Y3Pd2Al7 [R-3m]
functional: r²SCAN
density of states within about 0.4 eV of the Fermi level: 0.447 states/eV per atom

Au8AgSi2 [C2/m]
functional: GGA-PBEsol
density of states within about 0.4 eV of the Fermi level: 0.295 states/eV per atom

TaCoNiGa [F-43m]
functional: r²SCAN
density of states within about 0.4 eV of the Fermi level: 0.841 states/eV per atom

Hf4TiSe8Te2 [P3m1]
functional: vdW-DF-cx
density of states within about 0.4 eV of the Fermi level: 0.283 states/eV per atom

Pb3Zn4S3Te4 [R3m]
functional: r²SCAN
density of states within about 0.4 eV of the Fermi level: 0.146 states/eV per atom

HfZrSbAs [P-3m1]
functional: r²SCAN
density of states within about 0.4 eV of the Fermi level: 0.287 states/eV per atom
energy relative to the P-6m2 order: 1.526 meV/atom

Hg2SnSTeSe [Cmcm]
functional: WC
density of states within about 0.4 eV of the Fermi level: 0.358 states/eV per atom

Zr2Pt2Te3Se5 [Pm], uniaxially strained by +0.8% along [010]
functional: rev-vdW-DF2
density of states within about 0.4 eV of the Fermi level: 0.260 states/eV per atom
energy relative to the unstrained cell: 0.450 meV/atom
uniaxial stress, positive in tension: 0.738 GPa

ScPd2Sb [Fm-3m]
functional: GGA-PBEsol
density of states within about 0.4 eV of the Fermi level: 0.358 states/eV per atom

Nb3MnSi2Sn2 [P-6m2], in the Nb3TiSi2Sn2 lattice
functional: HSE
density of states within about 0.4 eV of the Fermi level: 0.350 states/eV per atom
spin polarisation near the Fermi level: 6.09 %
largest spin moment on one atom: 3.756 μB

YCo3 [R-3m], uniaxial strain ∥ [0001]: +2.4%, transverse dimensions constant
functional: vdW-DF-cx
density of states within about 0.4 eV of the Fermi level: 1.363 states/eV per atom
spin polarisation near the Fermi level: -56.25 %
largest spin moment on one atom: 1.382 μB
experiment: unstrained YCo3 (R-3m): ordered moment = 0.55 μB (single crystal, for Co, polarised neutron diffraction)

FeCr2S4 (iron chromium sulfide) [Fd-3m]
functional: GGA-PBEsol
density of states within about 0.4 eV of the Fermi level: 0.518 states/eV per atom
spin polarisation near the Fermi level: 78.37 %
largest spin moment on one atom: 2.805 μB
experiment: ordered moment = 4.2 μB (powder, for Fe, neutron diffraction)

VRu5ZrN7 [R3m]
functional: r²SCAN
density of states within about 0.4 eV of the Fermi level: 0.530 states/eV per atom
spin polarisation near the Fermi level: 9.64 %

Y4RuNi3 [P4/mmm]
functional: r2SCAN+rVV10
density of states within about 0.4 eV of the Fermi level: 0.547 states/eV per atom

gamma-Ti3O5 [C2/c]
functional: GGA-PBEsol
density of states within about 0.4 eV of the Fermi level: 0.706 states/eV per atom

MoCoGe [Pnma]
functional: r²SCAN
density of states within about 0.4 eV of the Fermi level: 0.834 states/eV per atom

Hf3Cu2AgS8 [R-3m]
functional: MS-B86bl
density of states within about 0.4 eV of the Fermi level: 0.299 states/eV per atom

UCo3 [R-3m]
functional: LDA
density of states within about 0.4 eV of the Fermi level: 1.540 states/eV per atom

MnPdNi4 [F-43m], parallel spin configuration
functional: GGA-PBEsol
density of states within about 0.4 eV of the Fermi level: 1.476 states/eV per atom
largest spin moment on one atom: 3.624 μB

LaFe12 [I4/mmm]
functional: SOGGA
density of states within about 0.4 eV of the Fermi level: 1.105 states/eV per atom
spin polarisation near the Fermi level: -20.46 %
largest spin moment on one atom: 2.563 μB

HfSnPt2S8 [P2/m], biaxially strained by +1% in the (001) plane
functional: TM
density of states within about 0.4 eV of the Fermi level: 0.208 states/eV per atom

Sr4In2Zn6Sn3Ge5 [Fmm2], +1.5% biaxial strain in the (001) plane
functional: r2SCAN+rVV10
density of states within about 0.4 eV of the Fermi level: 0.194 states/eV per atom
energy relative to the unstrained cell: 3.966 meV/atom
mean in-plane stress, positive in tension: 1.738 GPa

InSb [Pmna], +1.5% uniaxial strain along [001]
functional: GGA-PBEsol
density of states within about 0.4 eV of the Fermi level: 0.517 states/eV per atom
energy relative to the unstrained cell: 2.102 meV/atom
uniaxial stress, positive in tension: 1.344 GPa

TiCo6Ge6 [P6/mmm], -2.25% uniaxial strain along [0001]
functional: HSE
density of states within about 0.4 eV of the Fermi level: 0.231 states/eV per atom

CrPd9Ag2 [P4/mmm], FM state
functional: GGA-PBEsol
density of states within about 0.4 eV of the Fermi level: 1.136 states/eV per atom
spin polarisation near the Fermi level: 22.75 %
largest spin moment on one atom: 2.663 μB

Co2Pt2Ni7 [C2/m]
functional: r²SCAN
density of states within about 0.4 eV of the Fermi level: 1.044 states/eV per atom
spin polarisation near the Fermi level: -69.85 %
largest spin moment on one atom: 1.964 μB

La4Zn4InSn3 [Pm]
functional: r²SCAN
density of states within about 0.4 eV of the Fermi level: 0.524 states/eV per atom

CsMnC3N3 [Fm-3m]
functional: PBEsol+SOC
density of states within about 0.4 eV of the Fermi level: 0.233 states/eV per atom
largest spin moment on one atom: 1.442 μB
largest orbital moment on one atom, in size: 0.037 μB

HfRuGe [Pnma]
functional: r2SCAN+SOC
density of states within about 0.4 eV of the Fermi level: 0.345 states/eV per atom

FeCoRuGe [P3m1], P3m1 ordering, 67% unlike pairs
functional: r²SCAN
density of states within about 0.4 eV of the Fermi level: 0.276 states/eV per atom
spin polarisation near the Fermi level: 55.28 %
largest spin moment on one atom: 3.181 μB
energy relative to the P3m1 order with 33% unlike pairs: 2.011 meV/atom

PuPd2Si2 [I4/mmm], +2.4% biaxial strain in the (110) plane
functional: LDA+SOC
density of states within about 0.4 eV of the Fermi level: 1.327 states/eV per atom
largest spin moment on one atom: 4.474 μB
largest orbital moment on one atom, in size: 2.805 μB

Sr3Cu2Zn2As4 [P-3m1], biaxially strained by +2.4% in the (0001) plane
functional: r²SCAN
density of states within about 0.4 eV of the Fermi level: 0.029 states/eV per atom
energy relative to the unstrained cell: 11.41 meV/atom
mean in-plane stress, positive in tension: 3.296 GPa